Formula, Symmetry, Method, V/N [Å³ per atom], experiment
RaBa3Ta2O9, P321, DFT-r2SCAN, 16.9, -
antiperovskite Ni3CuN, -, DFT-PBE, 10.5, -
Tl2Hg3Se4, P2/c, r²SCAN+rVV10, 28.6, "Tl2Hg3Se4 (C2/c): volume = 27.26 Å³/atom (293 K, diffraction)"
Rb4Ti3F13, I-4, r²SCAN+U, 17.1, -
K2LiCrI6, C2/m, r²SCAN+rVV10, 34.4, -
K4BeSb2, R-3m, r²SCAN+rVV10, 39.7, -
vacancy-ordered double perovskite Rb2HfCl6, -, DFT-r2SCAN, 29.4, -
Rb2CrO4, P-3m1, r²SCAN+U, 19.4, "Rb2CrO4 (Pnma): volume = 18.45 Å³/atom (293 K, diffraction)"
Nd2Au2Bi, P4/mbm, DFT-PBE, 26.8, -
A15 Nb3Bi, -, DFT-PBE, 19.4, -
Mn9Be5Si13, I4mm, DFT-r2SCAN, 10.4, -
CuSeO4, Cmcm, DFT-r2SCAN, 12.1, -
La2SiO4Se, P2/c, DFT-PBE, 17.1, -
Ca(OH)Cl, P6_3mc, r²SCAN+rVV10, 16.0, -
As4S7, P1, r²SCAN+D4, 30.0, -
NpCu2Si2, I4/mmm, DFT-r2SCAN, 15.9, -